Crystal, Symmetry, Case, measured, Theory, Remark, Result
CsBiTe2, R-3m, -, -, PBEsol, -, mean atomic volume 40 Å3/atom
VFeSb, P63/mmc, -, -, r2SCAN, doubtful, spin polarization near the Fermi level 11.06 %; maximum spin magnetic moment on a single atom 2.146 μB
cubic trizirconium tetranitride, -, +1% biaxial strain in the (110) plane, -, r2SCAN, -, strain energy 2.407 meV per atom; mean in-plane stress (negative in compression) 3.341 GPa
ZrMo3CN3, Amm2, -, -, PBEsol, -, mean atomic volume 10 Å3/atom
Ba2Ac2O4IBr, Amm2, -, -, PBEsol, doubtful, orientationally averaged effective hole mass (harmonic average) 1.752 mₑ
Cu2InGaS4, I-4, -, -, SCAN, -, calculated lowest direct band-gap energy E_dir 0.734 eV
cubic thallium fluorosilicate, -, -, -, v2-sregTM, -, calculated band gap 4.9 eV
InMnGaF6, P312, +3% biaxial strain in the (0001) plane, -, HSE06, -, lowest zone-centre optic mode frequency (negative when imaginary) 44.76 1/cm
BaHfN2O8, C2/m, -, -, PBEsol, -, ΔEf -1.4 eV/atom
hexagonal magnesium diboride, -, -, formation enthalpy = -51.5 kJ/mol (calorimetry), r2SCAN, -, ΔEf -0.2 eV/atom
MgAg2Al2, C2/m, at 4.5 GPa, -, HSE06, -, calculated band gap 0.0 eV
InGa2NAs2, Cm, -, -, HSE06, -, density of electronic states g(E) within roughly 0.2 eV on either side of the Fermi level 0.027 states/eV per atom
ruthenium monosilicide, Pnma, -, "RuSi (FeSi type, P213): density = 8.25 g/cm³", r2SCAN, -, ρ 7.986 g cm⁻³; nearest-neighbor distance averaged over all atoms 2.437 Å; a 5.734 Å; unit cell dimension b 2.963 Å; c-axis lattice parameter 6.323 Å; min. NN distance for Ru 2.437 Å
KInS, P21/m, -, -, HSE06, -, calculated band gap 1.4 eV
CoAu2CuSn2, Immm, -1.5% uniaxial strain along [100], -, TASK, "not the ground state; doubtful: the run may have ended in a false, metastable or unconverged electronic or spin state", magnetic moment 0.3 μ_B/atom
TiVCr4, F-43m, on the lattice of TiTaCr4, -, r2SCAN, -, lowest zone-centre optic mode frequency (negative when imaginary) 210.9 1/cm